Computed values

Compound & Symmetry & System & Functional & Remark & Result & lab value \\
\hline
ordered Ga$_{0.75}$Al$_{0.25}$As & No. 156 & - & GGA-PBEsol & - & calculated widest gap near the Fermi level 0.573 eV; calculated gap between filled and empty levels 0.573 eV & Ga0.75Al0.25As (alloy, F-43m): band gap = 1.81 eV (film, 300 K, direct, reflectivity) \\
Si & No. 217 & neutral single vacancy (V$_{Si}$) (site 3 of 4), pure-element reservoirs, 46-atom supercell & SevenNet-0 (machine-learned potential) & - & formation energy 2.03 eV & - \\
half-Heusler PdSnZr & - & - & GGA-PBE & doubtful: it includes the strain energy of another functional's geometry & formation energy -0.74 eV/atom & - \\
BaS(11$\bar{2}$0) & No. 194 & film thickness 10.9 Å & HSE06@PBE & - & electron affinity 1.85 eV & BaS (cubic, Fm-3m): electron affinity = 0.84 eV (800 K) \\
scheelite LaNbO$_4$(001) & - & film thickness 5.7 Å & HSE06@PBE & - & ionization energy 7.94 eV & - \\
Ga$_4$Ru$_3$(001) & No. 12 & film thickness 9.6 Å & GGA-PBEsol & - & density of states within about 0.2 eV of the Fermi level 0.891 states/eV per atom & - \\
cubic BaO$_3$Sn & - & - & PET-OMAD-S+D3(BJ) (machine-learned potential) & - & bulk modulus 158 GPa & bulk modulus = 178 GPa (cubic perovskite, powder, high-pressure x-ray diffraction) \\
MnP-type PdGe & Pnma & (010) surface, 7.2 Å film & GGA-PBEsol & - & density of states within about 0.4 eV of the Fermi level 0.435 states/eV per atom & - \\
As$_2$Ga$_3$InSb$_2$ & No. 156 & Be at the Ga position (Be$_{Ga}$) (site 3 of 3), +1.6% biaxial strain in the (0001) plane, 1/12 doping & r2SCAN meta-GGA & doubtful & substitution energy 0.98 eV & - \\
AsGa$_3$Sb$_2$ & No. 156 & neutral As monovacancy (V$_{As}$), cell size N$_{atoms}$ = 24 & GGA-PBE & - & mean outward shift of the defect site's first shell of neighbours -0.195 Å; largest shift of a host atom 0.936 Å & - \\
CoFeS$_6$Ta$_9$ & No. 174 & - & SevenNet-l3i5 (machine-learned potential) & - & formation energy -0.76 eV/atom & - \\
CuPt-ordered Al$_{0.5}$Ga$_{0.5}$As(11$\bar{2}$0) & No. 160 & film thickness 12.2 Å & GGA-PBE & - & surface energy 0.65 J/m2 & - \\
AuHf$_2$(001) & No. 139 & film thickness 11.6 Å & r2SCAN meta-GGA & - & work function 4.14 eV & - \\
LaBiO2I2 & P4mm & sheet, 1 layer & SevenNet-0+D3(BJ) (machine-learned potential) & - & formation energy -2.06 eV/atom & - \\
antifluorite Na$_2$S(111) & No. 225 & film thickness 11.3 Å & HSE03 & - & calculated band gap 3.12 eV & - \\
SnSi5Ge6 & Pm & Al substituting for Si (site 4 of 5), 1 in 10 & MACE-MPA-0 (machine-learned potential) & - & substitution energy 0.10 eV & - \\